BaSr4Au2O8 (space group I4/mmm) was studied in hybrid DFT (HSE06), where its calculated Eg equals 3.02 eV.

C8O4Se2 (space group Pnnm) was studied in r²SCAN+rVV10, where its calculated Eg equals 1.40 eV.

KCu3S2 (space group C2/m) was studied in hybrid DFT (HSE06), where its calculated Eg equals 1.53 eV. When it is measured, the band gap is 1.46 eV (powder, UV-vis absorption).

wolframite indium tantalate was studied in hybrid DFT (HSE06), where its calculated Eg equals 5.35 eV.

Within DFT (r2SCAN), Ta3Ni7 (space group P-1) is found to have a calculated Eg of 0.00 eV.

Within hybrid DFT (HSE06), Ba3Sb2O8 (space group R-3m) is found to have a calculated Eg of 4.67 eV.

Cd3Se2S (space group Cc) was studied in hybrid DFT (HSE06), where its calculated Eg equals 1.64 eV.

Li2InBi (space group Fm-3m) was studied in r²SCAN+rVV10, where its calculated Eg equals 0.00 eV.

GeSi3O5 (space group Cmc21) was studied in hybrid DFT (HSE06), where its calculated Eg equals 3.07 eV.

NaLiTe (space group Pnma) was studied in HSE06+D3, where its calculated Eg equals 3.46 eV.

Within r²SCANh, Ag8GaAs7Se16 (space group P-1) is found to have a calculated Eg of 1.09 eV.

Sr4ZrO6 (space group R-3c) was studied in DD-r²SCANH with spin-orbit coupling, where its calculated Eg equals 6.39 eV.

Within r²SCANh, Ga16Ge8OS7 (space group I-4) is found to have a calculated Eg of 1.11 eV.

Within hybrid DFT (HSE06), Ca3Al2TiSi3O13F2 (space group Cc) is found to have a calculated Eg of 5.17 eV.

CaV2O6 (space group Pbcn) was studied in hybrid DFT (HSE06), where its calculated Eg equals 3.83 eV.

Within hybrid DFT (HSE06), La5PtSe4 (space group I4/mmm) is found to have a calculated Eg of 0.00 eV.

Within hybrid DFT (HSE06), Sc6WO12 (space group R-3) is found to have a calculated Eg of 4.79 eV.

Within hybrid DFT (HSE06), CaMgB2O5 (space group P21/c) is found to have a calculated Eg of 7.36 eV.

Within hybrid DFT (HSE06), indium gallium zinc oxide (ZnInGaO4) (space group P2/m) is found to have a calculated Eg of 3.02 eV. Experimentally, ZnInGaO4 (phase not stated) has a band gap of 3.4 eV.

CaCrF4 (space group I4/mcm) was studied in DFT-PBEsol, where its calculated Eg equals 1.82 eV.

melilite-type Ba2ZnGe2OS6 was studied in an optimally tuned hybrid with spin-orbit coupling, where its calculated Eg equals 4.23 eV.

NpNbO4 (space group C2/c) was studied in hybrid DFT (HSE06), where its calculated Eg equals 1.74 eV.

Within r²SCANh, Ag16Ga7Al8VS32 (space group I-4) is found to have a calculated Eg of 2.54 eV.

Ga2GeO5 (space group Pnnm) was studied in DD-r²SCANH with spin-orbit coupling, where its calculated Eg equals 6.21 eV.